First-principles data

Within PBE+D3(BJ), Pt₃S₂Se₄ (P-3m1) is found to have an electronic DOS in a window of about ±0.4 eV centered on the Fermi energy of 0.232 states/eV per atom.
a ZrSiSe(100) slab (P4/nmm) (5.4 Å film) was studied in r2SCAN, where its work function equals 4.49 eV.
Within PW91, neutral niobium on the tantalum site (Nb_Ta) in TaNbC₂ (R-3m) (28-atom cell) is found to have an electronic DOS in a window of about ±0.4 eV centered on the Fermi energy of 0.333 states/eV per atom.
Ti₂PtNiSi₂ (Pmc2₁) was studied in PET-OMat-S+D3(BJ) (machine-learned potential), where its E_f equals -0.99 eV per atom.
A neutral native germanium interstitial (Geᵢ) in Si₄GeC₃ (P-43m) (32-atom cell) was studied in PBE, where its electronic DOS in a window of about ±0.4 eV centered on the Fermi energy equals 0.096 states/eV per atom.
Al₃GaSe₄ (I-42m) was studied in r2SCAN, where its E_f equals -0.40 eV per atom.
a hcp Fe(0001) slab (P6₃/mmc) (9.6 Å film) was studied in LDA (remark: doubtful), where its electronic DOS in a window of about ±0.2 eV centered on the Fermi energy equals 1.655 states/eV per atom.
A neutral selenium vacancy (V_Se) in Zn₂SeTe (R3m) (28-atom cell, from the pure elements) was studied in PBE, where its E_f equals 3.34 eV.
Within LDA, a neutral interstitial oxygen atom (Oᵢ) in Zr₃CN (R3c) (30-atom cell) is found to have an electronic DOS in a window of about ±0.4 eV centered on the Fermi energy of 0.510 states/eV per atom.
Within PBE, the (100) surface of WMo (Cmmm) (9.4 Å film) is found to have a work function of 3.38 eV.
Within PBEsol, Si₆SnC₅ (P31m) is found to have an E_f of 0.28 eV per atom.
Within r2SCAN, N substituting for C (site 5 of 8) in MoSi7C8 (R3m) (4.17% N) is found to have a cell parameter a of 3.079 Å, a lattice parameter c of 61.98 Å, a mean distance between the dopant and its 4 nearest neighbours of 1.912 Å and a ΔV/V (per-atom volumes) of -0.468 %.
Within SevenNet-0 (machine-learned potential), a Mg₂MnB₆(001) slab (C2/m) (18.4 Å film) is found to have a surface energy of 1.61 J/m2.
YAlO₃ (R-3c) was studied in PBE, where its average volume per atom equals 10.4 Å^3/atom. As measured, YAlO3 (P63/mmc) has a volume of 12.34 Å³/atom (diffraction).
Within PBE0@PBE, a freestanding sheet of InS (P6₃/mmc) (1 layer) is found to have a calculated E_g of 3.41 eV. As measured, bulk InS (β, orthorhombic, Pnnm) has a band gap of 2.07 eV (indirect).
Within PBE, PdAs2 (Pa-3) is found to have an electronic DOS in a window of about ±0.4 eV centered on the Fermi energy of 0.287 states/eV per atom.
TlAlSSe (R3m) was studied in PBE (remark: doubtful: it includes the strain energy of another functional's geometry), where its E_f equals -0.71 eV per atom.
C14 ZrMn2 (P63/mmc) was studied in PBEsol, where its electronic DOS in a window of about ±0.4 eV centered on the Fermi energy equals 1.304 states/eV per atom, its spin polarization near the Fermi level equals 11.18 % and its largest local magnetic moment (spin contribution) equals 0.861 μB.
The (110) surface of PtCoGeSi (P4mm) (7.0 Å film) was studied in PBEsol, where its average nearest-neighbour interatomic distance equals 2.349 Å, its slab thickness d between the centres of the outermost atoms equals 4.926 Å and its shortest interatomic contact equals 2.211 Å.
a CoNi₂Si₆(001) slab (Immm) (22.7 Å film) was studied in MACE-MPA-0 (machine-learned potential), where its surface energy equals 1.33 J/m2.
Mo₂SSe₃ (Pmn2₁) was studied in PBE+D3(BJ), where its cell parameter a equals 3.243 Å, its unit-cell edge length b equals 5.613 Å and its lattice parameter c equals 12.57 Å.
Neutral zinc on the cadmium site (Zn_Cd) in MgCdZnTe₃ (P3m1) (24-atom cell, from the pure elements) was studied in PET-OMAD-S (machine-learned potential), where its E_f equals -0.04 eV.
Within PBEsol, CdSnO₂ (Cm) is found to have an average volume per atom of 18.4 Å^3/atom.
Within PBEsol0, BaSr3Zr4O12 (Pm) (remark: doubtful: it includes the strain energy of another functional's geometry) is found to have a ΔH_mix relative to SrZrO₃ (Pnma) and BaZrO₃ (Pnma) of 8.513 meV per atom.
Within PBEsol, PdAgCu₂ (P4/mmm) is found to have a cell parameter a of 3.934 Å and a lattice parameter c of 3.485 Å.
Iron on the palladium site (Fe_Pd) in RuPd₂NiGe₂ (P-4m2) (1 in 8) was studied in r2SCAN, where its electronic DOS in a window of about ±0.4 eV centered on the Fermi energy equals 0.568 states/eV per atom, its spin polarization near the Fermi level equals -24.20 %, its total spin magnetic moment of the cell equals 5.192 μB and its largest local magnetic moment (spin contribution) equals 3.162 μB.
Within r2SCAN, a neutral molybdenum vacancy (V_Mo) (next to 4 Ag, 4 Ir, 1 Mo and 3 W) in W₄Mo₂Ir₃Ag₃ (Pm) (24-atom cell) is found to have an average outward relaxation of the first-neighbor shell around the defect of -0.019 Å and a maximum host-atom displacement Δr_max of 0.127 Å.
Within r2SCAN, oxygen on the nitrogen site (O_N) (site 4 of 6) in Al₃InB₂N₆ (P1) (5.56% O) is found to have a calculated widest band gap in the vicinity of the Fermi level of 2.762 eV and a calculated HOMO-LUMO energy gap ΔE_HL of 0.000 eV.
A neutral nitrogen vacancy (V_N) in HfNbN₂ (P3m1) (36-atom cell, from the pure elements) was studied in SevenNet-0 (machine-learned potential), where its E_f equals 2.67 eV.
Within LDA, arsenic on the carbon site (As_C) in Ti₂CO₂ (I-4m2) (1 in 5) (remark: doubtful: it includes the strain energy of another functional's geometry) is found to have a substitutional energy of -1.69 eV.
As substituting for Se in Al2TeSe (P63mc) (1 in 8) was studied in HSEsol, where its calculated widest band gap in the vicinity of the Fermi level equals 0.849 eV and its calculated HOMO-LUMO energy gap ΔE_HL equals 0.000 eV.
Within PBE+D4, a neutral interstitial hydrogen atom (Hᵢ) in zinc-blende InP (32-atom cell, In-rich) (remark: doubtful: it includes the strain energy of another functional's geometry) is found to have an E_f of 1.57 eV.